[rVV10] Ge2As2Te5 [P-3m1, #164], +2.4% (0001) biaxial strain (remark: without LO-TO splitting): top zone-centre optical mode = 166 1/cm
[r²SCAN] C15 ZrW2: cell volume per atom = 18.5 Å^3/atom; vs experiment: volume 18.40 Å³/atom (diffraction)
[LDA] ScTlS2 [P63/mmc, #194]: cell volume per atom = 21.5 Å^3/atom
[RPBE] SnGe3O8 [C2/m], -0.5% uniaxial strain along [001]: orientationally averaged effective hole mass (harmonic average) = 1.360 m_e
[MACE-MPA-0+D3(BJ) (machine-learned potential)] senarmontite (Sb2O3), -0.5% (001) biaxial strain: total energy per atom referenced to zero strain = 0.112 meV atom⁻¹, average in-plane normal stress (+ tensile, − compressive) = -0.202 GPa
[GGA-PBE] IrPdNi2Ge4 [Pm, #6] (remark: doubtful: it includes the strain energy of another functional's geometry): ΔH_f = -0.32 eV per atom
[r²SCAN] LaYSc2O6 [P-3m1, #164], under biaxial strain of -1.5% in the (0001) plane, other dimensions fixed: mean distance to the closest neighbouring atom = 2.103 Å, shortest Y–neighbor distance in the first coordination shell = 2.294 Å, distance from Y to its farthest first-shell neighbor = 2.294 Å
[GGA-PBE] In3ScO6 [R3, #146], under biaxial strain of -3% in the (0001) plane, other dimensions fixed (remark: doubtful): total energy per atom referenced to zero strain = 32.44 meV atom⁻¹
[AM05] diamond (C): calculated band gap = 4.06 eV; vs experiment: band gap 5.47 eV (diamond, 300 K)
[GGA-PBEsol] hexagonal Gd2O3 [P-3m1], +1% biaxial strain in the (0001) plane: ε_zz (z normal to the (0001) plane) = -1.199 %
[r²SCAN] WP [P63/mmc, #194], 2.5 GPa, relaxed from the NiAs prototype: electronic density of states near the Fermi level (within about 0.2 eV) = 0.368 states/eV per atom, Fermi-surface average of v_F = 6.933 10⁵ m/s
[r2SCAN+SOC] GeSi7 [Pm, #6], in the SnSi7 lattice: calculated direct gap E_g,dir = 0.700 eV
[GW (G0W0 from PBE)] HfZr2TiO8 [P2, #3], +2.25% shear deformation between [010] and [001]: calculated direct gap E_g,dir = 4.729 eV
[LDA] ScSbSe2Te [R3m, #160]: cell volume per atom = 26.0 Å^3/atom
[rev-vdW-DF2] NbS2 [P-3m1, #164]: lowest optical phonon frequency at Γ (imaginary shown as negative) = 223.1 1/cm
[PET-OMat-S (machine-learned potential)] NiAuCuAl [F-43m, #216] (remark: without LO-TO splitting): top zone-centre optical mode = 259 1/cm
[r2SCAN+rVV10] GeScSb3S7 [P3m1, #156], uniaxial strain ∥ [0001]: -3%: total energy per atom referenced to zero strain = 2.931 meV atom⁻¹, uniaxial stress (tension positive) = -1.435 GPa
[LDA] zinc-blende FeN [F-43m], +0.5% biaxial strain in the (001) plane: calculated band gap = 0.00 eV
[GGA-PBE] HfN [P63/mmc], +1.2% uniaxial strain along [0001]: electronic density of states near the Fermi level (within about 0.2 eV) = 0.272 states/eV per atom, total energy per atom referenced to zero strain = 2.734 meV atom⁻¹, uniaxial stress (tension positive) = 6.082 GPa
[GGA-PBE] LaYLu2O6 [P-3m1, #164]: cell volume per atom = 15.7 Å^3/atom
[LDA] Ta2WMoSe8 [Pmm2, #25], +1.2% (010) biaxial strain: total energy per atom referenced to zero strain = 3.598 meV atom⁻¹, average in-plane normal stress (+ tensile, − compressive) = 2.356 GPa
[GFN1-xTB (tight binding)] wurtzite CuCl, -1% (0001) biaxial strain: total energy per atom referenced to zero strain = 0.940 meV atom⁻¹, average in-plane normal stress (+ tensile, − compressive) = -0.722 GPa
[HSE06@PBE] InGaAlAs3 [Cm, #8], uniaxial strain ∥ [001]: +1%: calculated band gap = 1.24 eV
[HSE06@PBE] Cs2Sn2Cl3Br3 [P4mm, #99], under biaxial strain of +1.6% in the (110) plane, other dimensions fixed: calculated band gap = 1.37 eV; vs experiment: unstrained CsSnCl1.5Br1.5 (alloy, Pm-3m): band gap 2.26 eV (diffuse reflectance)